Simulation summary

formula & symmetry & case & lab value & theory & remark & result \\
\hline
VSn2 & P6422 & - & - & GGA-PBE & - & electronic density of states near the Fermi level (within about 0.2 eV) 0.692 states/eV per atom; spin polarization ratio near the Fermi energy 29.35 %; max. atomic spin moment m$_s$ 0.559 μ_B \\
LaScO$_3$ (lanthanum scandate) & P3m1 & - & LaScO3 (Pnma): volume 13.31 Å³/atom (diffraction) & GGA-PBE & - & atomic volume 13.9 Å³/atom \\
GaAl$_2$N$_3$ & Immm & under uniaxial strain of +1.6% in the [100] direction, other dimensions fixed & - & PBEsol+D3(BJ) & - & harmonic mean of the directional hole effective masses 0.718 m_0 \\
Ga$_3$P$_2$As & Cc & ε$_{biax}$ = -1% in the (001) plane & - & LDA & doubtful & effective mass of electrons 0.08 m_0 \\
InSrH$_3$ & Pm-3m & - & - & GGA-PBEsol & - & atomic volume 14.7 Å³/atom \\
ZrTiTa2Ir4Si4 & Pm & - & - & WC & - & electronic density of states near the Fermi level (within about 0.4 eV) 0.505 states/eV per atom \\
MgZnF4 & P-421m & +3% biaxial strain in the (001) plane & - & PET-OMat-S (machine-learned potential) & - & E(ε) − E(0) 8.811 meV atom⁻¹; mean in-plane stress (negative in compression) 3.794 GPa \\
CaCdAsI & Pmm2 & +1% [001] uniaxial strain & - & MACE-MPA-0 (machine-learned potential) & - & E(ε) − E(0) 0.178 meV atom⁻¹; uniaxial tensile stress (negative in compression) 0.159 GPa \\